Simulation summary

crystal; symmetry; case; experimental value; functional; remark; result
Au2SnSb; R-3m, rhombohedral; -; -; DFT-r2SCAN; -; cell volume per atom 23.1 Å³/atom
PdAg5; Cmmm, orthorhombic; +2.4% biaxial strain in the (100) plane; -; DFT-r2SCAN; -; "DOS near EF (about ±0.2 eV) 0.257 states/eV per atom; E_strain 5.360 meV/atom; mean in-plane stress (negative in compression) 1.957 GPa"
WP; I41md; -; WP (Pnma): volume 14.39 Å³/atom (diffraction); DFT-HSE06; -; cell volume per atom 14.3 Å³/atom
Sr2Au3Si; Pmm2, orthorhombic; -; -; LAK; -; DOS near EF (about ±0.2 eV) 0.389 states/eV per atom
CsKAgSb; P2_1/m, monoclinic; -1.2% biaxial strain in the (001) plane; -; DFT-HSE06; -; cell volume per atom 38.4 Å³/atom
La3CuSiSe7; P6_3, hexagonal; -; -; vdW-DF3-opt1; -; formation enthalpy -1.49 eV/atom
VNb2Rh3; P4/mmm, tetragonal; -; -; DFT-r2SCAN; without LO-TO splitting; top zone-centre optical mode 259 cm⁻¹
InSn3; I4/mmm; -; -; AM05; -; "Fermi velocity averaged over the Fermi surface 12.72 10⁵ m/s; directionally averaged bare plasma frequency 9.959 eV; basal-plane Drude plasma energy ħω_p 9.634 eV; ħω_p,c 10.58 eV; direction-averaged ρλ 7.261 10⁻¹⁶ Ω m²; basal-plane ρλ 7.757 10⁻¹⁶ Ω m²"
Hf2NiSn3; R-3m, rhombohedral; -; -; DFT-r2SCAN; without LO-TO splitting; top zone-centre optical mode 261 cm⁻¹
Sr2LuBiO6; Fm-3m, cubic; -; -; DFT (LDA); -; calculated band gap 2.04 eV
Ga3Al3P4As2; Pmm2; -; -; DFT-PBEsol; -; lowest optical phonon frequency at Γ (imaginary shown as negative) 66.19 cm⁻¹
LiNbF6; C2/m, monoclinic; -; -; DFT-PBEsol; -; incompressibility 10 GPa